{"compound": "SbTe2Tl", "space_group": "R-3m, no. 166", "method": "r²SCAN+rVV10", "volumetric mass density [g/cc]": 7.25, "energy relative to the most stable decomposition products [meV atom⁻¹]": -24, "atomization energy per atom [eV per atom]": 2.78, "lab value": "density = 7.26 g/cm³"}
{"compound": "Ge5Pt4Zn3", "space_group": "P-4m2, no. 115", "method": "r²SCAN", "volumetric mass density [g/cc]": 10.51, "energy relative to the most stable decomposition products [meV atom⁻¹]": 57, "atomization energy per atom [eV per atom]": 4.23, "DOS at the Fermi level [per eV per atom]": 0.39}
{"compound": "Pt4RuSiTa", "space_group": "P4/mmm, no. 123", "method": "r²SCAN", "volumetric mass density [g/cc]": 16.96, "energy relative to the most stable decomposition products [meV atom⁻¹]": -29, "atomization energy per atom [eV per atom]": 6.68, "DOS at the Fermi level [per eV per atom]": 0.50}
{"compound": "NdNiAs2", "space_group": "P4/nmm", "method": "r²SCAN", "volumetric mass density [g/cc]": 7.50, "energy relative to the most stable decomposition products [meV atom⁻¹]": 62, "DOS at the Fermi level [per eV per atom]": 0.80}
{"compound": "AlF4K", "space_group": "P4/mbm, no. 127", "method": "r²SCAN", "volumetric mass density [g/cc]": 3.03, "energy relative to the most stable decomposition products [meV atom⁻¹]": -4, "atomization energy per atom [eV per atom]": 4.97}
{"compound": "WRe", "space_group": "Pm-3m", "method": "r²SCAN", "volumetric mass density [g/cc]": 20.06, "energy relative to the most stable decomposition products [meV atom⁻¹]": 73, "atomization energy per atom [eV per atom]": 7.62, "DOS at the Fermi level [per eV per atom]": 0.81}
{"compound": "rock-salt ClLi", "space_group": "Fm-3m, no. 225", "method": "r²SCAN+rVV10", "volumetric mass density [g/cc]": 2.15, "energy relative to the most stable decomposition products [meV atom⁻¹]": -2022, "atomization energy per atom [eV per atom]": 3.59, "lab value": "density = 2.068 g/cm³ (rock salt, 295 K, X-ray density), cohesive energy = 3.59 eV per atom (with the zero-point energy taken out)"}
{"compound": "B3BiS6", "space_group": "P21/c, no. 14", "method": "r²SCAN+rVV10", "volumetric mass density [g/cc]": 3.31, "energy relative to the most stable decomposition products [meV atom⁻¹]": 21, "atomization energy per atom [eV per atom]": 4.44}